With GGA-PBE, we obtain for LuBa2Cu3O6 (P4/mmm) (+0.8% uniaxial strain along [001]) a calculated band gap of 0.00 eV. With GGA-PBEsol, we obtain for stannite Cu₂CdSnSe₄ (I-42m) (-1.6% (001) biaxial strain) an energy relative to the unstrained cell of 2.458 meV/atom and a mean in-plane stress, positive in tension of -1.043 GPa. With rSCAN, we obtain for InAlPSb (Pmm2) ([001] axis strained uniaxially by -1%) a calculated smallest direct gap of 0.664 eV. With GGA-PBEsol, we obtain for Li₄TiS₄ (I-42m) a hole mass (harmonic mean over directions) of 1.663 m_e. Calculations on GeTe (P63mc) with DFT-LDA (remark: doubtful: it includes the strain energy of another functional's geometry) yield a formation energy of 0.11 eV per atom. As measured, GeTe (R3m) has a formation enthalpy of -49.5 kJ/mol (powder, 298 K). With GGA-PBE, we obtain for Pb₂AsTaO₆ (Pmm2) a volume of 15.4 Å³ per atom. Calculations on P₂S₃ (C2/m) with PBE+D3(BJ) yield a volume of 18.7 Å³ per atom. With GGA-PBEsol, we obtain for a two-dimensional structure of ZrNCl an ionization energy of 6.65 eV. With GGA-PBEsol, we obtain for RuNi3SiGe3 (Pm) a volume of 13.2 Å³ per atom. With PBE+U, we obtain for Li2MoNi3O8 (P63mc) a largest spin moment on one atom of 1.510 μB. Calculations on 4H-SiC (P6₃mc) (-1.6% (0001) biaxial strain) with revPBE yield a volume of 10.4 Å³ per atom. As measured, unstrained SiC (R3m) has a volume of 10.33 Å³/atom (diffraction). Calculations on GaB₄As₅ (Cm) with GGA-PBEsol yield a formation energy of 0.01 eV per atom. With GGA-PBEsol, we obtain for Pt3Cd3Ge2 (Pmm2) a density of 12.31 g/cm³, a mean distance to the nearest neighbour of 2.649 Å, a lattice constant a of 4.000 Å, a lattice constant b of 6.817 Å, a lattice constant c of 5.281 Å and a mean distance from the Ge site to its first shell of neighbours of 2.937 Å. Calculations on In4Ga3P7 (R3m) with GGA-PBE yield a calculated band gap of 0.52 eV. Calculations on Li₂TaNbS₆ (R3) (-1% (0001) biaxial strain) with rSCAN yield a calculated smallest direct gap of 1.086 eV. Calculations on Cs2PbF6 (Fm-3m) with PET-MAD-S 1.6 (machine-learned potential) yield a volume of 22.3 Å³ per atom. With HSEsol, we obtain for InGa2AlAs4 (R3m) (-3% uniaxial strain along [0001]) a calculated smallest direct gap of 0.856 eV. With GGA-PBEsol, we obtain for GdBi (Fm-3m) (+1.6% biaxial strain in the (111) plane) a calculated band gap of 0.00 eV. With DFT-LDA, we obtain for ZrTiN₂ (P-6m2) (+1.5% (0001) biaxial strain) a volume of 10.6 Å³ per atom. With GGA-PBEsol, we obtain for CdAg (P-6m2) a volume of 18.2 Å³ per atom. Experimentally, CdAg (Pm-3m) has a volume of 18.46 Å³/atom (diffraction). With HSE, we obtain for alpha-quartz SiO₂ (P3₂21) (+2% (0001) biaxial strain) a calculated smallest direct gap of 7.703 eV. In experiments on unstrained SiO2 (P42/mnm), the optical gap is 8.75 eV (single crystal, 290 K, optical absorption threshold). With HSE06@PBE, we obtain for diopside (CaMgSi2O6) (C2/c) a calculated band gap of 7.25 eV. Calculations on a two-dimensional structure of BiSbSe₃ (biaxially strained in plane by +4.8%) with DFT-LDA (remark: doubtful) yield an ionization energy of 6.20 eV. With GFN1-xTB (tight binding), we obtain for CoNi₃Si₈ (Cmmm) ([010] axis strained uniaxially by -0.8%) a volume of 14.5 Å³ per atom. Calculations on alpha-Ti (P6₃/mmc) ([11-20] axis strained uniaxially by +4.5%) with r²SCAN yield a density of states within about 0.2 eV of the Fermi level of 1.004 states/eV per atom and a mean Fermi velocity of 3.030 10⁵ m/s. Calculations on NaLiSe2 (P63/mmc) with DFT-LDA yield a formation energy of -0.89 eV per atom. With GGA-PBEsol, we obtain for CrNiHgZn (P4mm) (at 8 gigapascals) a lattice constant a of 3.050 Å, a lattice constant c of 5.889 Å, a density of 11.41 g/cm³, a mean distance to the nearest neighbour of 2.542 Å and a mean distance from the Ni site to its 9 nearest neighbours of 2.568 Å. With GGA-PBE, we obtain for B20 CoSi (P2₁3) (in the CoGe lattice) a calculated band gap of 0.00 eV. Calculations on a sheet of GeS2 with vdW-DF-cx yield an electron affinity of 3.92 eV. With HSE, we obtain for rutile SnO₂ a calculated band gap of 2.27 eV. Experiment gives it a band gap of 3.6 eV (tetragonal). Calculations on Ga₂AlP₂As (P3m1) (at 6 gigapascals) with GFN1-xTB (tight binding) yield a volume of 20.7 Å³ per atom. With HSE03, we obtain for LaCrTeO6 (P-31m) a magnetic moment of 0.23 μB per atom.